Simulation summary

formula	space group	system	theory	remark	volume per atom [Å^3/atom]	experimental value
La2Ag3Ga	Cm	-	r²SCAN	-	24.0	-
Ba4SbTe2Cl	I4/mmm	-	r²SCAN	-	42.6	-
Sc4RuCo	I422	-	optB88-vdW	-	19.0	-
L12 Au3Ni	-	-	PBEsol	-	15.4	-
alpha-Bi2Se3	-	uniaxially strained by -4.5% along [0001]	r²SCAN+D3(BJ)	-	28.3	unstrained Bi2Se3 (R-3m): volume 28.38 Å³/atom (diffraction)
Rh2LiSi2	P4/mbm	-	HISS	-	13.1	-
AlB3N3As	R3m	-	MS-PBEl	-	9.0	-
Pb2CaAsBr2Cl	P4/mmm	-	HSE06	-	31.9	-
La2Al3Ge	P-6m2	-	PBEsol	-	23.8	-
Sn6Si3Ge	R3m	at 6 GPa	GFN1-xTB (tight binding)	-	26.7	-
MgBi2O6	P-31m	-	MS-PBEl	-	13.4	-
InGa5AlAs7	R3m	-	r²SCAN	-	23.6	-
ordered In0.75Ga0.25Se0.75S0.25	R3m	-	rev-vdW-DF2	-	28.2	-
LaZn2HgSi	Fmm2	-	SevenNet-0 (machine-learned potential)	doubtful: it relaxed to a cell whose proportions differ from the given one's by over 8%	21.1	-
LaGeNO2	Imma	-	r²SCAN	-	11.6	-
ZrSe2	P63/mmc	-	rev-vdW-DF2	-	25.4	-
Hg2SnPbP4	I-4	-	vdW-DF-C09	-	26.1	-
Ca2Mg4SSe5	P-1	-	LDA	-	21.3	-
ordered Cd0.5Hg0.25Zn0.25Te	Pmm2	-	PBEsol	-	32.6	-
KLiSe	P-6m2	-	r²SCAN	-	25.9	KLiSe (P4/nmm): volume 24.62 Å³/atom (diffraction)
CuGaO2	I-42d	-	PBEsol	-	11.6	CuGaO2 (R-3m): volume 11.32 Å³/atom (diffraction)
Sc3Zr2TiCo6	Cmmm	biaxially strained by -2.4% in the (001) plane	PBEsol	-	14.4	-
stannite-type Cu2HgSiTe4	-	biaxially strained by +1% in the (110) plane	HSE06	-	28.6	-
ordered Cd0.25Mg0.75S0.5Te0.5	Pm	biaxially strained by +1.5% in the (001) plane	PBEsol	-	28.5	-
GaPSSe3	P1	-	vdW-DF3-opt1	-	24.4	-
ordered Mg1.5Hg0.5MnS3	P3m1	-	r²SCAN+rVV10	not the ground state	22.8	-
CuHg2GaTe3S	Cm	-	LDA	-	27.5	-
3C-SiC	F-43m	-	AFQMC	-	10.4	volume 10.35 Å³/atom (diffraction)
ordered Mg0.5Cd0.25Zn0.25O	P-4m2	-	PBEsol	-	12.8	-
Ti3Ru	Immm	biaxially strained by -2% in the (001) plane	PET-MAD-S 1.6 (machine-learned potential)	-	15.5	-
Ba2CuAu	P63/mmc	-	r²SCAN+D4	-	37.8	-
ScNiRhSi2	I-4m2	-	AM05	-	14.3	-